| Compound | Symmetry | Case | Theory | Remark | Result | observed |
|---|---|---|---|---|---|---|
| In7Ga | Cmmm, no. 65 | +0.75% axial strain in the [100] direction | PET-OMat-S (machine-learned potential) | - | cell volume per atom 26.3 A^3/atom | - |
| ZrSn2S6 | P-3m1 | - | rev-vdW-DF2 | - | heat of formation -0.91 eV atom⁻¹ | - |
| HfZr3O8 | Cm, no. 8 | - | DFT (r2SCAN) | doubtful: it includes the strain energy of another functional's geometry | heat of formation -3.74 eV atom⁻¹ | - |
| Ge4TeS3Se4 | P3m1 | - | DFT (PBEsol) | - | density of states within about 0.4 eV of the Fermi energy 0.300 states/eV per atom | - |
| δ′-Ti2N | - | (001) biaxial strain, ε_∥ = +2%, ε_⊥ = 0 | GFN1-xTB (tight binding) | - | energy relative to the unstrained structure 13.65 meV atom⁻¹; mean in-plane stress σ_∥ (positive = tensile) 7.880 GPa | - |
| BaCaW2O8 | I-4, no. 82 | at a pressure of 10 GPa | PBE0@PBE | - | calculated band gap E_g 6.70 eV | - |
| W2SeTe3 | P3m1, no. 156 | - | rVV10 | - | elastic stiffness coefficient c33 52.86 GPa; elastic stiffness coefficient c44 16.22 GPa; Poisson's ratio (Hill) 0.218 | - |
| TiRuIrAl | P4mm, no. 99 | +2.4% (110) biaxial strain | MACE-MPA-0 (machine-learned potential) | - | cell volume per atom 14.6 A^3/atom | - |
| TiO2-II | Pbcn, no. 60 | -1.5% uniaxial deformation along [001], cell otherwise fixed | SevenNet-l3i5+D3(BJ) (machine-learned potential) | without LO-TO splitting | highest-frequency Γ mode without LO–TO splitting 800 cm-1 | unstrained TiO2 (rutile, P42/mnm): highest zone-centre phonon = 24.78 THz (B2g mode, Raman scattering) |
| NaLaZr2O6 | Fm-3m, no. 225 | - | DFT (PBEsol) | doubtful: it includes the strain energy of another functional's geometry | E − E(I-42m) 105.3 meV atom⁻¹ | - |
| Ru4SiPb | P-6m2, no. 187 | - | DFT (PBE) | - | crystal density 11.49 g/cc; nearest-neighbor distance averaged over all atoms 2.544 angstrom; unit-cell edge length a 4.459 angstrom; c-axis length 5.367 angstrom; avg. NN distance at the Pb site (11 neighbors) 2.799 angstrom | - |
| Ru4Pt | P-3m1, no. 164 | -3% (0001) biaxial strain | DFT (PBE) | - | cell volume per atom 13.6 A^3/atom | - |
| Ag2PbAsI | P3m1, no. 156 | - | MACE-MPA-0 (machine-learned potential) | - | Voigt–Reuss–Hill shear modulus 9.37 GPa; Hill Young's modulus E_H 25.42 GPa; elastic stiffness coefficient c11 47.99 GPa; elastic stiffness coefficient c12 25.00 GPa; elastic stiffness coefficient c13 21.53 GPa; elastic stiffness coefficient c33 36.60 GPa | - |
| Al3N2P | Imm2, no. 44 | - | PBE+D3(BJ) | doubtful: it includes the strain energy of another functional's geometry | heat of formation -0.96 eV atom⁻¹ | - |
| GeSi7 | Pm, no. 6 | [010]–[100] shear strain: +1.5% | Tersoff (force field) | - | lowest zone-centre optic mode frequency (negative when imaginary) 136.5 cm-1 | - |
| NiWO4 | P2/c | +1.2% uniaxial strain along [100] | DFT (PBE) | - | cell volume per atom 11.0 A^3/atom | unstrained NiWO4 (P2/c): volume = 10.65 Å³/atom (diffraction) |
| AlIn2Ga3N6 | Cm, no. 8 | - | PW91 | - | calculated band gap E_g 1.00 eV | - |
| Cd4SeTe3 | Cm, no. 8 | ordering with Cm symmetry, 46% of pairs unlike | PET-OMat-S (machine-learned potential) | - | heat of formation -0.49 eV atom⁻¹ | - |
| AlGa3B4N4P4 | P-6m2 | on the lattice of AlGa3B4N4As4 | PBE+D3(BJ) | - | nearest-neighbor distance averaged over all atoms 1.888 angstrom; avg. NN distance at the P site (3 neighbors) 1.895 angstrom | - |
| Li2TeO3 | Cc, no. 9 | - | MACE-MPA-0 (machine-learned potential) | - | cell volume per atom 13.0 A^3/atom | Li2TeO3 (C2/m): volume = 27.53 Å³/atom (diffraction) |
| RbNaHI | P4mm, no. 99 | - | SevenNet-l3i5+D3(BJ) (machine-learned potential) | - | heat of formation -0.85 eV atom⁻¹ | - |
| Mg2GeSiO6 | R3 | - | DFT (PBEsol) | - | hole effective mass (harmonic mean over directions) 2.250 m_0; Voigt–Reuss–Hill shear modulus 111.6 GPa; Hill Young's modulus E_H 279.9 GPa; elastic stiffness coefficient c11 395.6 GPa; elastic stiffness coefficient c12 144.2 GPa | - |
| cubic ZrO2 | Fm-3m, no. 225 | - | vdW-DF-C09 | - | calculated minimum direct band gap 3.721 eV | ZrO2 (monoclinic, P21/c): smallest direct gap = 5.3 eV (electron energy loss spectroscopy) |
| BiTeI | - | sheet, -0.75% biaxial strain in its plane | PET-OMAD-S (machine-learned potential) | - | energy relative to the unstrained structure 0.586 meV atom⁻¹; average in-plane stress σ_2D (+ tensile, − compressive) -0.236 N/m | - |